crystal	space group	functional	volume [Å³ per atom]	expt.
YI3	P63/m	HISS	47.1	YI3 (R-3): volume = 42.23 Å³/atom (293 K, diffraction)